crystal & symmetry & system & observed & method & RPBE band gap [eV] \\
\hline
Fe3B2 & P4/mbm & compare: mixture & - & RPBE & 0.00 \\
PtSbS & No. 198 & compare: mixture & band gap 0 eV (a metal, no gap) & RPBE & 0.00 \\
CsCl-type IrGa & No. 221 & compare: structure & - & RPBE & 0.00 \\
Ag6ZnAl & No. 187 & compare: mixture & - & RPBE & 0.00 \\
V5Ge3 & I4/mcm & compare: elements & band gap 0 eV (metallic, no gap) & RPBE & 0.00 \\
schreibersite (triiron phosphide) & - & compare: elements & - & RPBE & 0.00 \\